Simulation summary

HSE06 predicts that CuAlGeSe4 (space group I-4) has a calculated least direct gap of 2.09 eV and a calculated band gap with spin-orbit coupling of 1.94 eV. Experimentally, CuAlGeSe4 (tetragonal) has a band gap of 2.25 eV.
r²SCAN gives Y2InN (space group Cmcm) a density of 6.20 g/cm³, an energy above competing phases of 77 meV/atom, a cohesive energy of 5.08 eV/atom and a states at Fermi level of 0.31 per eV per atom.
r2SCAN+rVV10 predicts that TmTe5 (space group Cmcm) (remark: 4f moments left out) has a magnetic moment of 0.0 μB/atom.
r²SCAN predicts that YAgBi2 (space group P4/nmm) has a volume of 26 Å³/atom.
r²SCAN gives Cu4FeGe2S7 (space group C2) a volume of 18 Å³/atom.
HSE06 gives HfZr2N4 (space group I-42d) a calculated band gap of 1.6 eV.
r²SCAN gives Pb2Zr3O8 (space group C2/m) a magnetic moment of 0.0 μB/atom.
r2SCAN+rVV10 gives VOCl (space group Pmmn) a volume of 16 Å³/atom. When it is measured, the volume is 16.44 Å³/atom (diffraction).
HSE06 gives a neutral O vacancy in LaAg(CO3)2 (space group C2/c) a change of the net moment by a vacancy of 0.00 μB.
HSE06 gives Cd4GeSe6 (space group Cc) a calculated least direct gap of 1.65 eV and a calculated band gap with spin-orbit coupling of 1.57 eV. Experimentally, it has a band gap of 1.77 eV (single crystal, direct, photocurrent quantum yield spectra).
PBEsol gives TiV5C4 (space group C2/m) a calculated band gap of 0.0 eV.
HSE06 predicts that MgZn3Te4 (space group I-42m) has a calculated least direct gap of 2.45 eV and a calculated band gap with spin-orbit coupling of 2.15 eV. As measured, MgZn3Te4 (alloy, F-43m) has a band gap of 2.4 eV (UV-vis-NIR transmittance).